Computed values

compound & symmetry & experimental value & functional & high-frequency dielectric constant ε$_{∞}$ (r2SCAN) \\
\hline
K2Na2PdH4 & I4mm & - & r2SCAN & 5.17 \\
tetragonal K$_{2}$Cd(N$_{3}$)$_{4}$ & I$\bar{4}$2m, #121 & - & r2SCAN & 1.86 \\
CaHgO2 & R-3m & - & r2SCAN & 3.91 \\
rhombohedral MgInF$_{3}$ & R$\bar{3}$, #148 & - & r2SCAN & 3.54 \\
PbSnO2 & P4mm & - & r2SCAN & 6.73 \\
Th2SeS3 & Pmc21 & - & r2SCAN & 8.93 \\
Li2HgO2 & R-3m & - & r2SCAN & 3.94 \\
monoclinic Li$_{2}$ZrBr$_{4}$Cl$_{2}$ & Cc, #9 & - & r2SCAN & 3.35 \\
cubic Li$_{3}$Ga$_{3}$(BO$_{3}$)$_{4}$ & I$\bar{4}$3d, #220 & - & r2SCAN & 2.37 \\
defect chalcopyrite magnesium gallium selenide & - & - & r2SCAN & 5.92 \\
gamma-copper(I) bromide & F$\bar{4}$3m, #216 & electronic permittivity 4.06 & r2SCAN & 5.12 \\
calcium ferrite-type strontium scandate & - & - & r2SCAN & 4.19 \\